{"compound": "ScGeS", "space_group": "P4/nmm", "method": "r2SCAN", "E_form [eV per atom]": -1.3}
{"compound": "CuInBi", "space_group": "P6_3mc, hexagonal", "method": "r2SCAN+rVV10", "E_form [eV per atom]": 0.1}
{"compound": "antifluorite Na2S", "space_group": "Fm-3m", "measured": "formation enthalpy -365 kJ/mol, or -1.26 eV/atom (298 K, thermochemical tables)", "method": "PBEsol", "E_form [eV per atom]": -1.1}
{"compound": "Y2Rh2PbSi", "space_group": "Imma", "method": "PET-OMat-S (machine-learned potential)", "E_form [eV per atom]": -0.7}
{"compound": "HfIr2Zn", "space_group": "Fm-3m", "method": "PBEsol", "E_form [eV per atom]": -0.7}
{"compound": "Ni2CuZn", "space_group": "C2/m, monoclinic", "method": "RPA@PBEsol", "remark": "doubtful: it includes the strain energy of another functional's geometry", "E_form [eV per atom]": -0.1}
{"compound": "Ni3Zn2Al", "space_group": "Cmmm, orthorhombic", "method": "SOGGA", "E_form [eV per atom]": -0.4}
{"compound": "Lu2RuNi3", "space_group": "R-3m, rhombohedral", "method": "LDA", "remark": "doubtful: it includes the strain energy of another functional's geometry", "E_form [eV per atom]": -0.4}
{"compound": "Hf2GaN", "space_group": "P6_3/mmc, hexagonal", "method": "PBEsol", "E_form [eV per atom]": -1.2}
{"compound": "TiCrIr6", "space_group": "P4/mmm, tetragonal", "method": "LDA", "remark": "doubtful: it includes the strain energy of another functional's geometry", "E_form [eV per atom]": -0.4}
{"compound": "In2BNP2", "space_group": "Cm", "method": "r2SCAN+SOC", "E_form [eV per atom]": -0.2}
{"compound": "Sc2N", "space_group": "R-3m", "method": "r2SCAN", "E_form [eV per atom]": -1.4}
{"compound": "Cu10InSn", "space_group": "C2/m, monoclinic", "method": "BEEF-vdW", "E_form [eV per atom]": 0.0}
{"compound": "MgCd3HgS5", "space_group": "R3m", "method": "r2SCAN", "E_form [eV per atom]": -0.9}
{"compound": "AgAuSn4", "space_group": "P4/mmm", "method": "r2SCAN", "E_form [eV per atom]": 0.1}
{"compound": "InGaAsBi", "space_group": "P-4m2, tetragonal", "method": "HSE06", "E_form [eV per atom]": -0.2}